DFT results

WC predicts that a (111) slab of L12 Ni3Ga (6.1-Å-thick slab) has a D(E) averaged from about 0.2 eV below to about 0.2 eV above EF of 1.058 states/eV per atom, a spin polarisation near the Fermi level of -47.98 % and a highest spin moment of any atom of 0.345 Bohr magnetons. HSE06@PBE predicts that a sheet of alpha-GeSe in Pnma (2 layers) has an ionization potential of 4.80 eV. Measurements on GeSe (orthorhombic (GeS-type, Pnma)) find an ionisation energy of 5.47 eV (photoemission). PBEsol predicts that the neutral S vacancy in orthorhombic SnSeS in Imma (periodic cell with 24 atoms) has a computed gap between the highest occupied and lowest unoccupied levels of 0.000 eV. AM05 gives a neutral Pb vacancy in Pb2ZrTiO6 in P4mm (30-atom cell, from the pure elements) (remark: doubtful: it includes the strain energy of another functional's geometry) a formation energy E_f of 4.09 eV. r2SCAN predicts that a (010) slab of monoclinic Ge2SiC in Cm (4.7-Å-thick slab) (remark: doubtful: it includes the strain energy of another functional's geometry) has a surface energy γ of 0.95 J/m2. PBEsol gives rhombohedral Sn3PtSe8 in R-3m a ΔHf of -0.37 eV/atom. MACE-MPA-0 (machine-learned potential) predicts that MgCdZnO3 in Cm has a ΔHf of -1.81 eV/atom. SevenNet-0 (machine-learned potential) predicts that rhombohedral Ni8TiGeSi6 in R3 has a second-order elastic constant C44 of 21.29 GPa, a highest Γ-point phonon frequency of the simulation cell of 391.1 1/cm, a mixing enthalpy with respect to R3 Ni4GeSi3 and R3 Ni4TiSi3 of -12.93 meV per atom, a polycrystalline Poisson's ratio ν (Hill average) of 0.433, a longitudinal wave speed cL in a polycrystal of 5.538 km/s and a S-wave velocity of the polycrystalline material of 1.904 km/s. PBE gives Sr4HfZrTi2O12 in Pmm2 (remark: doubtful) a mh* (harmonic average over directions) of 1.400 m0. LDA predicts that orthorhombic PtSi in Pnma has a D(E) averaged from about 0.2 eV below to about 0.2 eV above EF of 0.238 states/eV per atom. PBE predicts that the (001) surface of ZrOS in P213 (8.6 Å film) has a CBM depth below vacuum of 2.95 eV. PBEsol predicts that a sheet of SnO has a length of lattice vector a of 3.782 angstrom and a distance between the outermost atomic planes of 2.355 angstrom. PBEsol gives the neutral Ni vacancy in tetragonal Ni2B in I4/mcm (24-atom host supercell, B-rich regime) a formation energy E_f of 1.25 eV. PBE gives cubic Mg4Cu3AuSn4 in P-43m a volume of 21.0 Å³ per atom. PBEsol gives a (110) slab of tetragonal AlScGaN3 in I4mm (6.5-Å-thick slab) an ionization potential of 4.21 eV. PBEsol gives the neutral Cu vacancy (site 1 of 2) in monoclinic ScCu3In2O6 in C2/m (periodic cell with 36 atoms) a total spin magnetic moment of the cell of 1 Bohr magnetons and a highest spin moment of any atom of 0.113 Bohr magnetons.